First-principles data

DFT (PBEsol) run on (1 1 0) IrMoO₅ surface (Amm2), 4.1 Å thick film finished: surface formation energy = 0.8 J/m2
r2SCAN+rVV10 run on PtNiAl2 (P21), (100) surface, 9.5 Å film finished: electronic DOS in a window of about ±0.2 eV centered on the Fermi energy = 0.361 states/eV per atom
EAM (force field) run on Co₄NiCu (Cm) finished: mean atomic volume = 11 A^3/atom
HSE06@PBE run on In₂TeSe (Cm), sheet, 2-layer slab finished: calculated band-gap energy = 1.5 eV
WC run on (11-20) CdZnS₂ surface (P3m1), 5.9 Å thick film finished: calculated band-gap energy = 2.5 eV
DFT (PBEsol) run on TiO₂(B) (C2/m) finished: ΔE_f = -3.2 eV/atom [measured: TiO2 (phase not stated): formation enthalpy = -939.7 kJ/mol, or -3.246 eV/atom (298.15 K)]
DFT-LDA run on SnMgSTe (R3m), neutral Te vacancy, 28-atom cell, from the pure elements (remark: doubtful: the cell isn't fully relaxed) finished: E_form = 1.7 eV
HSE06 hybrid DFT run on (1 1 0) SnSSe surface (I4₁md), 5.3 Å thick film finished: calculated band-gap energy = 1.6 eV [measured: SnSSe (alloy, P-3m1): band gap = 1.59 eV (nanostructure, diffuse reflectance)]
PBE+D3(BJ) run on Bi3Se4 (R-3m) finished: a-axis length = 4.324 Å, c-axis length = 36.73 Å [measured: a = 4.23, c = 40.5 Å (rhombohedral, related to tetradymite, hexagonal axes, electron diffraction)]
DFT (PBEsol) run on CoCuAl (F-43m), Zn_Co, 1 out of 8 finished: a-axis length = 5.497 Å, mean dopant-site bond length (CN = 4) = 2.385 Å, relative change in volume per atom = 1.826 %
MACE-MPA-0 (machine-learned potential) run on Ga₃AsSb₂ (P3m1), neutral As_Sb (site 1 of 2), biaxial ε_∥ = +3% in (0001) ({111} in cubic indices), 24 atoms/cell, μ_i from the pure elements finished: E_form = -0.3 eV
DFT (PBEsol) run on (1 0 0) RuNbO₄ surface (Cmmm), 13.0 Å thick film finished: vacuum work function = 4.9 eV
DFT-LDA run on Ta2W3Ge2Si8 (Fmm2) finished: electronic DOS in a window of about ±0.4 eV centered on the Fermi energy = 0.258 states/eV per atom
DFT (PBEsol) run on Nb₂AsP (Imm2) finished: a-axis length = 3.355 Å, b = 3.402 Å, c-axis length = 11.44 Å, mass density = 7.418 g/cm³, mean nearest-neighbour distance = 2.541 Å, minimum interatomic distance = 2.515 Å
HSE06@PBE run on (11-20) Zn₂SSe surface (R3m), 5.8 Å thick film finished: calculated band-gap energy = 3.2 eV
revPBE run on CoAl₆, (100) film, ~9 Å slab cut parallel to the {310} planes of the cubic parent structure finished: electronic DOS in a window of about ±0.2 eV centered on the Fermi energy = 0.467 states/eV per atom
mBJ run on KNaLi2Te2 (Pmma), neutral Te vacancy (site 1 of 2), 24-atom cell finished: calculated largest gap near E_F = 1.543 eV, calculated E_gap (HOMO-LUMO) = 1.047 eV
DFT (PBEsol) run on (0001) β-Ge₃N₄ surface (P6₃/m), 7.7 Å thick film finished: mean nearest-neighbour distance = 1.812 Å, separation of the film's two opposite outermost atomic planes = 6.902 Å, minimum interatomic distance = 1.746 Å
vdW-DF run on rhombohedral graphite (C) (R-3m), neutral V_C, (0001) biaxial strain ε = -0.75%, 32-atom cell, relative to the pure elements (remark: doubtful: it includes the strain energy of another functional's geometry) finished: E_form = 7.5 eV [measured: C (graphite, P63/mmc): vacancy formation energy = 7 eV (for C)]
MS2 run on In₃NAs₂ (P3m1), S_As (site 2 of 2), 12.5% S doping finished: electronic DOS in a window of about ±0.4 eV centered on the Fermi energy = 0.100 states/eV per atom
DFT-LDA run on (0 1 0) Ta₂O₅ surface (Cmmm), 12.9 Å thick film finished: E_vac − E_VBM = 5.9 eV
rVV10 run on orthorhombic WTe₂, sheet, 1-layer slab (remark: doubtful: it includes the strain energy of another functional's geometry) finished: ΔE_f = 0.1 eV/atom
DFT (PBE) run on (0 0 1) W₄GaS₈ surface (F-43m), 4.9 Å thick film finished: mean nearest-neighbour distance = 2.344 Å, separation of the film's two opposite outermost atomic planes = 2.961 Å, minimum interatomic distance = 2.335 Å
DFT (PBEsol) run on Nb3Ag (P2/m) finished: electronic DOS in a window of about ±0.4 eV centered on the Fermi energy = 0.819 states/eV per atom
r2SCAN meta-GGA run on ScInO₃ (R3c) finished: bulk modulus B_0 = 182 GPa
DFT (PBEsol) run on HfVSi (P4/nmm), (100) surface, 3.6 Å film finished: electronic DOS in a window of about ±0.2 eV centered on the Fermi energy = 1.217 states/eV per atom
HSE06 hybrid DFT run on 4H-Ge (P63/mmc), (0001) surface, 19.7 Å film, hydrogen-capped finished: E_vac − E_CBM = 3.8 eV
rev-vdW-DF2 run on TaWS₄ (P-6m2), As_S (next to 3 Ta), 1 out of 16 finished: electronic DOS in a window of about ±0.4 eV centered on the Fermi energy = 0.369 states/eV per atom
DFT (PBE) run on HfZrCN (P3m1), (11-20) surface, 6.4 Å film finished: vacuum work function = 3.5 eV
rSCAN run on HfSiSe (P4/nmm), neutral Si_Se, (001) biaxial strain ε = -1%, 24-atom cell, relative to the pure elements (remark: doubtful: it includes the strain energy of another functional's geometry) finished: E_form = 2.6 eV
r2SCAN meta-GGA run on SnSi₃O₈ (Cmmm), Ge_Si (site 2 of 2), 1 out of 6 finished: a-axis length = 6.077 Å, b = 6.251 Å, c-axis length = 5.697 Å, mean dopant-site bond length (CN = 6) = 1.887 Å, relative change in volume per atom = 2.291 %
BLYP run on ZrTi₂N₃ (I4/mmm), neutral V_Ti, 30-site supercell finished: electronic DOS in a window of about ±0.4 eV centered on the Fermi energy = 0.298 states/eV per atom